{"formula": "Ga₂AlN₃", "sg": "P3m1, No. 156", "case": "P3m1 atomic arrangement with 33% mixed pairs", "xc": "LDA", "computed band gap [eV]": 2.36, "measured": "Ga2AlN3 (alloy, P63mc): band gap = 4.09 eV (film, photoluminescence peak)"}
{"formula": "CuSn₄As₃", "sg": "P6̄m2, No. 187", "case": "fixed CuCd₄As₃ cell", "xc": "PBE+D3", "computed band gap [eV]": 0.00}
{"formula": "TiWO₅", "sg": "I4mm, No. 107", "xc": "r2SCAN", "computed band gap [eV]": 1.05}
{"formula": "MgCdSe₂", "sg": "P3m1, No. 156", "xc": "RPBE", "computed band gap [eV]": 1.48}
{"formula": "GaAl₂N₃", "sg": "P3m1, No. 156", "xc": "HSE06@PBE", "computed band gap [eV]": 4.48, "measured": "GaAl2N3 (alloy, P63mc): band gap = 4.87 eV (film, optical transmittance and reflectance)"}
{"formula": "LiLu₄InS₈", "sg": "F4̄3m, No. 216", "xc": "PBEsol", "remark": "doubtful", "computed band gap [eV]": 0.66}
{"formula": "SiAs₂O₇", "sg": "P6₃/m, No. 176", "xc": "HSE06@PBE", "computed band gap [eV]": 5.12}
{"formula": "Ru₄Ge₃Sn", "sg": "R3, No. 146", "xc": "PBEsol", "remark": "doubtful: the gap is so narrow that the bands may be crossed or inverted", "computed band gap [eV]": 0.06}